Calculated properties

Q: What does vdW-DF-cx give for BaMgY2O5 (100) (No. 71) (film thickness 3.8 Å)?
A: The EA is 1.06 eV.

Q: What does r²SCAN give for NaAlSe2 (100) (No. 140) (film thickness 11.3 Å)?
A: The surface formation energy is 0.19 J/m^2.

Task: estimate the r²SCAN result for Ruddlesden–Popper Sr3Ti2O7 (I4/mmm).
Answer: computed maximum bandgap in the neighbourhood of the Fermi energy 2.348 eV and computed energy gap between occupied and unoccupied states 2.348 eV
Experimentally, it has a band gap of 3.2 eV (layered perovskite).

Q: What does GGA-PBEsol give for the neutral lanthanum vacancy (VLa) in LaScNi4 (No. 216) (supercell size: 24 atoms, reference: pure elements)?
A: The formation enthalpy is 0.90 eV.

Q: What does r²SCAN give for gallium at the tin position (GaSn) in Pd2AuSnSb (No. 156) (1/6 substitution)?
A: The ΔE_sub is -0.47 eV.

Task: estimate the TASK result for Cs2PoAt6 (Fm-3m) (remark: doubtful).
Answer: orientationally averaged effective hole mass (harmonic average) 0.882 mₑ

Q: What does HSE give for a neutral fluorine interstitial (F_{i}) in Ba2ZrTiO6 (No. 225) (30 atoms/cell)?
A: The computed maximum bandgap in the neighbourhood of the Fermi energy is 3.041 eV, the computed energy gap between occupied and unoccupied states is 3.041 eV, the total spin magnetic moment of the cell is 1 μB and the largest on-site spin moment is 0.590 μB.
Experimentally, undoped Ba2ZrTiO6 (alloy, Pm-3m) has a band gap of 3.3 eV (diffuse reflectance).

Q: What does GGA-PBEsol give for K2SrSnBr6 (No. 146)?
A: The isotropic shear modulus μ (Hill approximation) is 5.67 GPa, the modulus of elasticity (Hill average) is 15.50 GPa, the elastic stiffness coefficient c11 is 29.64 GPa and the elastic stiffness coefficient c12 is 18.91 GPa.